{"formula": "tetragonal KYPb2O6", "sg": "#121", "xc": "MACE-MPA-0+D3(BJ) (machine-learned potential)", "remark": "without LO-TO splitting", "ω_max(Γ) [cm⁻¹]": 611}
{"formula": "monoclinic ordered GeS0.2Te0.8", "sg": "#8", "case": "(001) in-plane biaxial strain of +1.2%", "xc": "r²SCAN", "calculated Eg^dir [eV]": 0.822}
{"formula": "rock-salt NaBr", "sg": "Fm-3m", "xc": "LDA+SOC", "hole conductivity effective mass (directional harmonic mean) [m₀]": 0.876}
{"formula": "rhombohedral WMoS2Se2", "sg": "#160", "xc": "rev-vdW-DF2", "calculated energy gap [eV]": 0.57, "measured": "WMoS2Se2 (alloy, P63/mmc): optical gap 1.74 eV (nanostructure, UV-Vis absorbance)"}
{"formula": "trigonal Sn2CSi", "sg": "#156", "xc": "LDA", "N(E) within ~0.2 eV of EF [states/eV per atom]": 0.161, "mean carrier speed at the Fermi energy [10⁵ m/s]": 3.682}
{"formula": "Bi2FeAlO6", "sg": "C2/m", "case": "at 4 GPa", "xc": "AM05", "remark": "doubtful", "max. atomic spin moment ms [μB]": 2.225}
{"formula": "rhombohedral Ba2CuB6O12", "sg": "#148", "xc": "rev-vdW-DF2", "max. atomic spin moment ms [μB]": 0.665}
{"formula": "cubic perovskite potassium zinc trifluoride", "sg": "#221", "case": "under uniaxial strain of -1.6% in the [001] direction", "xc": "AM05", "calculated Eg^dir [eV]": 5.198}
{"formula": "Ga4Al2P3As3", "sg": "P3m1", "xc": "PBE", "electron band mass [m₀]": 0.12}
{"formula": "BaSnF6", "sg": "R-3", "case": "+0.75% biaxial strain in the (0001) plane", "xc": "PBE", "volume per atom [A^3/atom]": 16.0}
{"formula": "hexagonal TlGeN2", "sg": "#194", "case": "at a pressure of 6 GPa", "xc": "PBEsol", "N(E) within ~0.2 eV of EF [states/eV per atom]": 0.333}
{"formula": "monoclinic Cd2Sn4S3Se3", "sg": "#10", "case": "in the Pb2Sn4S3Se3 lattice", "xc": "PBE0", "calculated Eg^dir [eV]": 1.206}
{"formula": "Li8HfO6", "sg": "R-3", "xc": "HSE06@PBE", "calculated energy gap [eV]": 7.33}
{"formula": "trigonal MgAl2SiO6", "sg": "#164", "case": "(0001) in-plane biaxial strain of -1.5%", "xc": "PBE+D3(BJ)", "hole conductivity effective mass (directional harmonic mean) [m₀]": 1.239, "E(ε) − E(0) [meV/atom]": 6.342, "average of the two in-plane principal stresses (tension taken as positive) [GPa]": -6.806}
{"formula": "Sc2GaAlO6", "sg": "R3", "case": "at 7.5 GPa", "xc": "SevenNet-l3i5 (machine-learned potential)", "volume per atom [A^3/atom]": 10.1}
{"formula": "Zr2V2GeSi", "sg": "P4mm", "xc": "PBEsol", "formation energy per atom [eV/atom]": -0.78}
{"formula": "Ta2TiCN2", "sg": "Pm", "xc": "PBE", "D_calc [g cm⁻³]": 10.88, "average nearest-neighbor distance ⟨dNN⟩ [Å]": 2.095, "a-axis length [Å]": 5.101, "b-axis lattice constant [Å]": 2.915, "c [Å]": 5.270, "β (conventional cell) [degrees]": 118.9}
{"formula": "half-Heusler ScPdSb", "sg": "#216", "xc": "PBE", "calculated energy gap [eV]": 0.28, "measured": "band gap 0.23 eV"}
{"formula": "orthorhombic disilicon dinitride oxide", "sg": "#36", "case": "under uniaxial strain of -1% in the [001] direction", "xc": "PBEsol", "remark": "without LO-TO splitting", "ω_max(Γ) [cm⁻¹]": 1059}
{"formula": "rhombohedral ordered Ga0.8Al0.2As", "sg": "#160", "xc": "PBE", "D_calc [g cm⁻³]": 4.762, "average nearest-neighbor distance ⟨dNN⟩ [Å]": 2.487, "a-axis length [Å]": 4.065, "c [Å]": 49.75, "average of the 4 shortest interatomic distances from the As site [Å]": 2.489}
{"formula": "orthorhombic AuTe2I", "sg": "#51", "case": "under uniaxial strain of -1.6% in the [010] direction", "xc": "r²SCAN", "volume per atom [A^3/atom]": 31.7, "measured": "unstrained AuTe2I (Pmma): volume 30.24 Å³/atom (diffraction)"}
{"formula": "hexagonal tungsten monophosphide", "sg": "#187", "xc": "PBE", "N(E) within ~0.2 eV of EF [states/eV per atom]": 0.398, "mean carrier speed at the Fermi energy [10⁵ m/s]": 6.592}
{"formula": "tetragonal Mn3Co3Pt2", "sg": "#99", "case": "(001) in-plane biaxial strain of +1%", "xc": "MACE-MPA-0 (machine-learned potential)", "remark": "not the ground state", "E(ε) − E(0) [meV/atom]": 1.449, "average of the two in-plane principal stresses (tension taken as positive) [GPa]": 1.736}
{"formula": "monoclinic HfZr2N3", "sg": "#12", "case": "under uniaxial strain of -3% in the [001] direction", "xc": "r²SCAN", "volume per atom [A^3/atom]": 11.7}